## NaBGeO4 [I-4]
HSE06 results
theoretical widest DOS gap near the Fermi level EF: 6.548 eV
theoretical gap between the highest occupied and lowest unoccupied levels: 6.548 eV

## Sc5In2AlN8 [C222], carbon at the nitrogen position (C_N) (next to 1 Al, 1 In and 4 Sc), 1 out of 16
HSE06 results
theoretical widest DOS gap near the Fermi level EF: 1.678 eV
theoretical gap between the highest occupied and lowest unoccupied levels: 0.000 eV

## Ga4Al2P5As [P3m1], neutral vacancy on the gallium sublattice (V_Ga) (site 1 of 4), supercell size: 36 atoms
r2SCAN results
remark: doubtful: the cells may be in different spin or electronic states, so their differences needn't come from the stated change
theoretical widest DOS gap near the Fermi level EF: 1.201 eV

## Tl2PbZrS4 [C2/c], Br substituting for S (1-fold site), 6.25% Br
r2SCAN+rVV10 results
theoretical widest DOS gap near the Fermi level EF: 1.177 eV
theoretical gap between the highest occupied and lowest unoccupied levels: 0.000 eV

## M-YTaO4 [C2/c], Br substituting for O (3-fold site), 1 in 16
HSE06 results
theoretical widest DOS gap near the Fermi level EF: 3.254 eV
theoretical gap between the highest occupied and lowest unoccupied levels: 1.383 eV
net spin magnetic moment per cell: 1 μ_B
experimental value: undoped YTaO4 (C2/c): optical gap 5.0 eV (single crystal, absorption edge from Tauc plots of polarized transmittance)

## Cd5OS4 [I-4m2], tellurium at the sulfur position (Te_S) (site 2 of 2), 1 out of 12
r2SCAN+D3(BJ) results
theoretical widest DOS gap near the Fermi level EF: 0.988 eV
theoretical gap between the highest occupied and lowest unoccupied levels: 0.988 eV

## Ag2HgGeS3Te [Cm]
HISS results
theoretical widest DOS gap near the Fermi level EF: 1.297 eV
theoretical gap between the highest occupied and lowest unoccupied levels: 1.297 eV

## Sr3MnN3 [Cmcm]
CAM-B3LYP results
theoretical widest DOS gap near the Fermi level EF: 4.384 eV
theoretical gap between the highest occupied and lowest unoccupied levels: 4.384 eV
maximum site-projected spin moment: 1.796 μ_B

## B3N2As [I-4m2], neutral B vacancy (next to 4 N), 30-atom cell
HSE06 results
theoretical widest DOS gap near the Fermi level EF: 1.192 eV
theoretical gap between the highest occupied and lowest unoccupied levels: 0.000 eV

## Zn7S4Se3 [R3], Cl substituting for Se, 1 in 6
HSE06 results
theoretical widest DOS gap near the Fermi level EF: 2.669 eV
theoretical gap between the highest occupied and lowest unoccupied levels: 0.000 eV

## CsNa2SbSe4 [I-42m], neutral vacancy on the cesium sublattice (V_Cs), supercell size: 32 atoms
r2SCAN+D3(BJ) results
remark: doubtful: the moment doesn't fit the electron count, so bands are partly filled on this k-mesh
theoretical widest DOS gap near the Fermi level EF: 1.899 eV
theoretical gap between the highest occupied and lowest unoccupied levels: 0.000 eV

## KAgCdSe2 [P-1]
HSE06 results
theoretical widest DOS gap near the Fermi level EF: 2.399 eV
theoretical gap between the highest occupied and lowest unoccupied levels: 2.399 eV